Computed values

DFT (LDA) predicts that lacunar spinel V4GaS8 [F-43m, cubic] has an isotropic shear modulus of 55.1 GPa, a polycrystalline elastic modulus E of 139 GPa, an orientation-averaged Poisson's ratio of 0.263, an elastic stiffness coefficient c11 of 160 GPa, an elastic stiffness coefficient c12 of 67.4 GPa and an elastic stiffness coefficient c13 of 67.4 GPa.

DFT (r2SCAN) gives Pb3O4 [P42/mbc] a V/N of 19 A^3/atom. In experiments on it, the volume is 18.20 Å³/atom (293 K, diffraction).

r2SCAN+D3 predicts that GdRu2 [P63/mmc] has a magnetic moment per atom of 2.1 μB per atom. In experiments on it, the saturation moment per atom is 2.12 μB (C14).

optB88-vdW predicts that D022 TaAl3 [I4/mmm] has a V/N of 16 A^3/atom. Experiment gives it a volume of 15.75 Å³/atom (293 K, diffraction).